Calculated properties

| Crystal | Method | Volume [Å³/atom] | expt. |
|---|---|---|---|
| spinel hafnium(IV) nitride | GGA-PBE | 13.4 | Hf3N4 (I-43d): volume = 10.75 Å³/atom (diffraction) |
| rhombohedral cesium germanium bromide | PBE+D3 | 35.8 | - |